First-principles data

## orthorhombic FeS₂
GGA-PBE results
volume: 13.5 Å^3/atom
experiment: volume = 13.61 Å³/atom (diffraction)

## Sr3FeN3 (P63/m), on the lattice of Ba3FeN3
DFT-LDA results
highest spin moment of any atom: 1.583 μ_B